Simulation summary

Ag-Pd compound Ag5Pd3 in I4/mmm / EAM (force field) / lowest zone-center optical phonon frequency (negative if imaginary): 72.52 cm⁻¹
MoW3Ge2Si6 in C2/m, -3% (100) biaxial strain, out-of-plane dimension fixed / PET-OMat-S (machine-learned potential) / E_strained − E_unstrained: 42.24 meV/atom / average of the two in-plane principal stresses (tension taken as positive): -17.46 GPa
NaCl-type HfC / DFT (PBEsol) / average volume per atom: 12.2 Å^3/atom
cobalt nickel silicide Co3NiSi4 in R3, using the Co3PtSi4 cell parameters / DFT (PBEsol) / density of electronic states g(E) within roughly 0.2 eV on either side of the Fermi level: 0.419 states/eV per atom
L11 PtAg in R-3m / MS2 / density of electronic states g(E) within roughly 0.2 eV on either side of the Fermi level: 0.410 states/eV per atom / Fermi velocity averaged over the Fermi surface: 8.255 10⁵ m/s
bcc Cr / DFT (PBEsol) / C44: 115.9 GPa / polycrystalline Poisson's ratio ν (Hill average): 0.283 / polycrystalline P-wave velocity: 7.854 km s⁻¹ / polycrystalline transverse sound velocity: 4.319 km s⁻¹ / Debye temperature Θ_D from the average sound velocity: 641.3 K [measured: C44 100.8 GPa (bcc, single crystal, 298 K), Poisson's ratio 0.213 (bcc, polycrystal), longitudinal speed of sound 6608 m/s, or 6.608 km/s (293 K), transverse speed of sound 3999 m/s (bcc, polycrystal), Debye temperature 630 K (compiled low-temperature limit)]
t-Se, +1% [11-20] uniaxial strain / r2SCAN+D3(BJ) / cell length c: 5.016 Å / density: 4.836 g cm⁻³ / mean nearest-neighbour (NN) spacing: 2.383 Å / shortest Se nearest-neighbour distance: 2.383 Å / d_max from Se to its first coordination shell: 2.383 Å / strain averaged over the two transverse directions: -0.286 % [measured: unstrained Se (metallic, P3121): density 4.79 g/cm³ (298 K); unstrained Se (trigonal chain structure, P3121): a = 4.368, c = 4.958 Å (x-ray diffraction)]
zinc-blende CuCl in F-43m, [001] axis strained by +2%, remaining dimensions unchanged / GLLB-SC / computed smallest valence-to-conduction band gap at the same k-point: 2.546 eV [measured: unstrained CuCl (F-43m): band gap 3.5 eV (direct, approximate)]
rubidium aluminum oxide RbAlO2 in Fd-3m / DFT (PBE) / lattice constant a: 8.115 Å / density: 3.591 g cm⁻³ / mean nearest-neighbour (NN) spacing: 2.159 Å [measured: a = 7.91 Å (diffraction)]
NbTaCN in Pm, +2% isotropic strain within the (001) plane / DFT (PBE) / computed band gap: 0.00 eV
potassium platinum bromide K2PtBr4 in P4/mmm / PET-OMat-S (machine-learned potential) / lowest zone-center optical phonon frequency (negative if imaginary): 39.63 cm⁻¹
beta-NaFeO2-type MgSiN2, +1% isotropic strain within the (010) plane / DFT (PBE) / average volume per atom: 11.0 Å^3/atom
Sn5Si9 in R3m, -1.2% uniaxial strain along [11-20] / DFT (PBE) / density of electronic states g(E) within roughly 0.4 eV on either side of the Fermi level: 0.072 states/eV per atom / E_strained − E_unstrained: 1.191 meV/atom / axial stress under uniaxial loading (tensile positive): -1.212 GPa
Al2In2AsSb3 in Pmm2 / PET-OMAD-S (machine-learned potential) / lowest zone-center optical phonon frequency (negative if imaginary): 40.15 cm⁻¹
PbSiS4 in P-4m2 / r2SCAN+rVV10 / C13: 14.99 GPa / C33: 28.00 GPa / C44: 11.09 GPa / polycrystalline Poisson's ratio ν (Hill average): 0.282
ordered Zr0.2Ti0.8N in Immm / PET-MAD-S 1.6 (machine-learned potential) / average volume per atom: 10.1 Å^3/atom